body-centered cubic La / r2SCAN meta-GGA / V/N: 38.5 Å3/atom; vs measured: La (Fm-3m): volume 37.30 Å³/atom (diffraction)
9R-BaGeO₃ / DFT-LDA / harmonic average of the effective mass of holes over crystal directions: 1.623 m0
Cs₂ReCl₆ (space group Fm-3m) / DFT (PBEsol) / calculated energy gap: 0.92 eV
GaAlN2 (space group Cm), +2% biaxial strain in the (001) plane / DFT (PBE) / maximum distance from Ga to its first-shell neighbors: 2.007 Å / ε_zz (z normal to the (001) plane): -1.404 %